Computed values

Zn$_2$HgMgS$_4$ (I-42m, no. 121) by an optimally tuned hybrid with spin-orbit coupling => calculated band gap 3.18 eV
Ni$_3$Ti$_2$Si (P6$_3$/mmc, no. 194) by r²SCAN => volume 12.4 Å³/atom
NiFe$_3$P$_2$ (P-62m, no. 189), (10-10) surface plane by r²SCAN => surface energy 1.83 J/m2
BaV3O8 (P21/m) by r2SCAN+DMFT at 600 K, paramagnetic => largest instantaneous local moment along one axis by DMFT 1.57 μB, paramagnet's largest lasting local moment along one axis by DMFT 0.95 μB
V$_2$SiO$_5$ (Fddd, no. 70) by r2SCAN+U => shear modulus 73 GPa, Young's modulus 195 GPa
Co$_2$YB$_2$ (I4/mmm, no. 139) by the RPA on the volume (on r2SCAN's orbitals) => volume by the RPA 11.84 Å³ per atom; vs measured: volume 11.84 Å³/atom (diffraction)
Te$_3$Se (C2/m, no. 12) by r2SCAN+rVV10 => net magnetic moment 0.00 μB/atom
Ga$_2$Co$_4$FeV (P4/mmm, no. 123) by r²SCAN => calculated band gap 0.00 eV
TiBa$_2$S$_4$ (Pnma, no. 62) by r2SCAN+rVV10 => density 3.92 g/cm³, energy above competing phases -5 meV/atom, cohesive energy 5.24 eV/atom
K<sub>2</sub>ZnTe<sub>2</sub> (#72) by r2SCAN+rVV10 => formation energy -1.03 eV/atom
wolframite-type MnMoO4 (P2/c) by r²SCAN => bulk modulus 130 GPa
PKU-5 (Al4B6O15) by diffusion Monte Carlo on cohesion (with LDA's fixed nodes, against r2SCAN) => correction by diffusion Monte Carlo to the cohesive energy -0.02 eV per atom
CrVNb (Imma, no. 74) by r²SCAN => shear modulus 83 GPa, Young's modulus 218 GPa
rock-salt NaF (Fm-3m) by HSE => calculated least direct gap 8.73 eV; vs measured: band gap 11.5 eV
Co$_7$Ge (Pmm2, no. 25) by r²SCAN => formation energy 0.03 eV/atom
1T-HfS2 (P-3m1), (0001) surface by r2SCAN+rVV10 => surface energy 0.16 J/m2
GaAgTeS (I2$_1$2$_1$2$_1$, no. 24) by r2SCAN+rVV10 => net magnetic moment 0.00 μB/atom
Nb4V2Si5 (Ibam) by r²SCAN => shear modulus 130 GPa, Young's modulus 323 GPa
Zn$_2$CdMgSe$_4$ (I-42m, no. 121) by r²SCAN => net magnetic moment 0.00 μB/atom
AgZn2GaS4 (I-42m) by r2SCAN+rVV10 => net magnetic moment 0.00 μB/atom
Mg$_3$O$_5$H$_4$ (P-3m1, no. 164) by HSE => calculated band gap 5.56 eV
double perovskite BiYBa$_2$O$_6$ by AFQMC on the volume (with the RPA's size correction) => bulk modulus by AFQMC 135.4 GPa, volume by AFQMC 15.74 Å³ per atom, correction by AFQMC to the volume -1.1 %; vs measured: volume 15.73 Å³/atom (diffraction)
InGd$_3$O$_6$ (R-3, no. 148) by HSE => calculated band gap 4.97 eV
Ag2HgSnSe2S2 (C2) by r2SCAN+rVV10 => net magnetic moment 0.00 μB/atom